RhSbS [P213, #198] by r2SCAN → lattice constant a 6.066 Å [experiment: a = 6.028 Å (X-ray diffraction)]
Ru3CuAl6 [Amm2], (010) surface, 6.5 Å film by MACE-MPA-0 (machine-learned potential) → surface energy 1.5 J/m²
TiPtNiZn [I-4m2, #119] by r²SCAN+rVV10 (remark: doubtful: the average over energy may be far from the value at the Fermi level itself, and can even change the other way) → density of states within about 0.2 eV of the Fermi level 0.424 states/eV per atom
Cu3Sn [P63/mmc, #194] by BEEF-vdW → density of states within about 0.2 eV of the Fermi level 0.255 states/eV per atom
Ca4H2F2BrCl3 [Fmm2, #42] by SevenNet-0+D3(BJ) (machine-learned potential) → shear modulus (Hill average) 27.24 GPa, Young's modulus (Hill average) 70.17 GPa, highest zone-centre vibration of the computed cell 1106 cm⁻¹, energy of mixing from Ca2HFBr2 and Ca2HFCl2 in the P-4m2 structure 6.872 meV/atom, Poisson's ratio (Hill average) 0.288
SnGaF5 [C2/c, #15], substitutional Bi impurity at the Sn site, 1 in every 4 substituted by LDA → net spin moment of the cell 1 μB, largest spin moment on one atom 0.335 μB
MnAsS4, two-dimensional structure by HSE06 → work function 5.7 eV
WMo8Pt3 [P2/m, #10], neutral Pt on the Mo site (site 5 of 5), 24-atom cell, chemical potentials of the pure elements by HSE06 (remark: doubtful: it includes the strain energy of another functional's geometry) → defect formation energy -0.9 eV
Pd4SiP(110) surface [I41/amd, #141], 8.0 Å thick by r2SCAN → work function 4.9 eV
CaCu4Si3 [P4/mmm], neutral Ca vacancy, 32-atom cell by HISS → density of states within about 0.4 eV of the Fermi level 0.310 states/eV per atom
Ga8Te3SeS4 [P1], neutral Ga interstitial, 32-atom cell, from the pure elements by r²SCAN+D4 → defect formation energy 1.7 eV
CaPd2SiP [I4mm], (100) surface, 8.2 Å film by HSE06 → computed band gap 0.0 eV
Zr3AlC2 MAX phase [P63/mmc, #194], substitutional Ge impurity at the C site, x_Ge = 6.25% by r2SCAN → lattice constant a 3.366 Å, lattice constant c 19.98 Å, mean distance from the doped site to its 6 nearest neighbours 2.511 Å, change in volume per atom 2.059 %
Mn2FePtNi4 [P-1, #2] by MACE-MPA-0 (machine-learned potential) → energy of mixing from Fe3PtNi4 and Mn3PtNi4 in the C2/m structure -7.508 meV/atom
Tl3ClBr2 [C2/m, #12], substitutional I impurity at the Cl site, 1 in every 5 substituted by HSE06 → computed widest gap near the Fermi level 3.017 eV, computed gap between filled and empty levels 3.017 eV
TiMo2Si2C5 [P3m1, #156], neutral C monovacancy (site 1 of 5), cell size N_atoms = 40 by HSE06 → density of states within about 0.4 eV of the Fermi level 0.332 states/eV per atom
CdZn3Se2Te2(11-20) surface [R3m, #160], 4.2 Å thick by PBEsol → electron affinity 3.3 eV
Na2MgAlF7 [Imma, #74], substitutional S impurity at the F site (next to 1 Al), 1 in every 28 substituted by r²SCAN+D3(BJ)-ATM (remark: doubtful: it includes the strain energy of another functional's geometry) → substitution energy 6.0 eV
NaBa2Sr2Ta3O12 [Fmmm, #69] by TM (remark: doubtful: it includes the strain energy of another functional's geometry) → energy of mixing from NaBa4Ta3O12 and NaSr4Ta3O12 in the Im-3m structure 1.881 meV/atom
Mo2Sb3 [C2/m] by PBEsol (remark: without LO-TO splitting) → top optical phonon 265 cm⁻¹
Pt2Cu5Zn [Pbam, #55], neutral Zn on the Pt site, cell size N_atoms = 32 by HSE06 → density of states within about 0.4 eV of the Fermi level 0.177 states/eV per atom
Ti6Rh7Al16 [Fm-3m, #225] by r²SCAN+rVV10+SOC → density of states within about 0.4 eV of the Fermi level 0.533 states/eV per atom
Sc2Ir3Rh3B4 [P2/m], Ru substituting for Ir (site 1 of 2), 1 in 6 by PBEsol (remark: doubtful) → net spin moment of the cell 0.727 μB
In8N3As5 [Pmm2, #25] by r2SCAN → lattice constant a 4.006 Å, lattice constant b 16.22 Å, lattice constant c 5.639 Å
AgInSe2O8 [C2/m] by MACE-MPA-0 (machine-learned potential) → volume 16 Å³ per atom
Cr6Rh5Pt [Immm], (001) surface, 16.7 Å film by PBEsol (remark: doubtful: the cells may be in different spin or electronic states, so their differences needn't come from the stated change) → net moment 0.2 μB per atom
TiRu3RhAl3 [P4mm, #99], substitutional Hf impurity at the Ti site, 1 in every 4 substituted by MACE-MPA-0 (machine-learned potential) → substitution energy 0.3 eV
ordered Mg0.75Cd0.25O [Cmmm, #65], substitutional Ga impurity at the Cd site, 1 in every 4 substituted by SevenNet-l3i5 (machine-learned potential) → substitution energy 0.0 eV
Al2B4N5As [R3, #146], substitutional Ge impurity at the Al site (site 2 of 2), 1 in every 8 substituted by optPBE-vdW → computed widest gap near the Fermi level 2.978 eV, computed gap between filled and empty levels 0.000 eV
ScPdCu [Cmcm] by PBEsol → elastic Debye temperature 312.4 K
CsPbBr3 [R-3c, #167], substitutional Bi impurity at the Pb site, 1 in every 6 substituted by LDA → computed widest gap near the Fermi level 1.504 eV, computed gap between filled and empty levels 0.000 eV
MnFe2Al3, (101) thin film, parent-cubic {310} orientation, thickness of about 8 Å, with replacement of the outermost aluminum by gallium by PBEsol (remark: doubtful) → spin polarisation near the Fermi level -47.83 %